DFT results

## BiScO3 [P4mm]
DFT (PBEsol) results
calculated direct band gap: 2.094 eV

## KNbO3 [Pm-3m], -0.75% biaxial strain in the (110) plane
DFT (PBE) results
atomic volume: 12.9 Å^3/atom
measured: unstrained KNbO3 (P4mm): volume 12.98 Å³/atom (diffraction)

## c-BAs
PBE0@PBE results
calculated direct band gap: 4.734 eV
measured: smallest direct gap 4.12 eV (zinc blende, 300 K, spectroscopic ellipsometry)

## 1T-HfSe2 [P-3m1], strained +2.25% in shear between [11-20] and [0001]
PBE+D3(BJ) results
average nearest-neighbour interatomic distance: 2.664 Å
shortest Hf–X distance (X in the first shell): 2.664 Å
longest Hf–neighbour distance in the first coordination sphere: 2.667 Å

## Na6PBi [P-6m2]
DFT (PBEsol) results
bulk modulus B_0: 22 GPa

## ScAlN2 [P3m1]
DFT (PBE) results
Voigt–Reuss–Hill shear modulus: 65.03 GPa
aggregate Young's modulus Y (VRH): 171.4 GPa
elastic modulus C11: 261.1 GPa
elastic modulus C12: 113.0 GPa
elastic modulus C13: 120.1 GPa

## ordered Zr0.75Ti0.25S2 [Amm2], under 4.5 GPa
DFT (PBE) results
longest Ti–neighbour distance in the first coordination sphere: 2.795 Å
volumetric change: -4.471 %

## Mg2ZrTiO6 [I4/m]
DFT (PBEsol) results
enthalpy of formation: -2.81 eV per atom

## KLaSn2O6 [Fm-3m]
DFT (PBEsol) results
atomic volume: 13.3 Å^3/atom

## In4Ga3PAs6 [R3m]
DFT (PBEsol) results
atomic volume: 26.0 Å^3/atom

## Al3B4N7 [Cm], at 6 GPa
rVV10 results
atomic volume: 9.9 Å^3/atom

## Au [I4/mmm]
DFT (LDA) results
atomic volume: 16.7 Å^3/atom
measured: Au (Fm-3m): volume 16.96 Å³/atom (diffraction)

## ordered Ba0.5Ca0.5HfO3 [P4/mmm]
DFT (PBEsol) results
remark: without LO-TO splitting
highest-frequency Γ mode without LO–TO splitting: 830 cm-1

## AgInTe2 [P3m1]
PET-OMat-S (machine-learned potential) results
enthalpy of formation: -0.25 eV per atom
measured: AgInTe2 (I-42d): formation enthalpy -123 kJ/mol

## AlCu [Fd-3m]
PET-MAD-S 1.6 (machine-learned potential) results
configurational energy (R-3m ordering taken as zero): 43.12 meV/atom

## CdCaO2 [P-4m2]
DFT (PBEsol) results
Voigt–Reuss–Hill shear modulus: 15.00 GPa
aggregate Young's modulus Y (VRH): 42.24 GPa
elastic modulus C11: 136.1 GPa
elastic modulus C12: 76.17 GPa
elastic modulus C13: 84.97 GPa

## BaSrTi2O6 [P4mm]
GW (G0W0 from PBE) results
calculated direct band gap: 3.704 eV
measured: BaSrTi2O6 (alloy, Pm-3m): smallest direct gap 3.96 eV (film, optical transmittance)

## Cs2ZnBr4 [Pnma], +1.5% uniaxial strain along [010], other dimensions held
HSE06@PBE results
calculated direct band gap: 5.103 eV

## ZnSn3O4 [P4mm]
DFT (r2SCAN) results
remark: doubtful: it includes the strain energy of another functional's geometry
enthalpy of formation: -1.29 eV per atom

## ZnO, -0.5% uniaxial strain parallel to [0001]
DFT (PBE) results
calculated direct band gap: 0.728 eV
measured: unstrained ZnO (P63mc): band gap 3.3 eV (298 K)

## rock-salt InN [Fm-3m]
DFT (r2SCAN) results
calculated direct band gap: 1.331 eV
measured: InN (P63mc): band gap 0.7 eV (approximate)

## Ag3Sb [P-6m2], +2% biaxial strain in the (0001) plane, other dimensions held
vdW-DF2 results
energy relative to the unstrained structure: 5.918 meV/atom
mean in-plane stress σ_∥ (positive = tensile): 1.851 GPa

## Si2GeO6 [C222], ε_biax = +2.4% in the (100) plane, all other strains zero
DFT (PBEsol) results
CBM effective mass: 0.53 m0

## SnHgTeSe, atomically thin sheet, +0.75% in-plane uniaxial strain perpendicular to the shortest lattice vector
DFT (PBE) results
energy relative to the unstrained structure: 0.339 meV/atom
uniaxial stress (tension positive): 0.356 N/m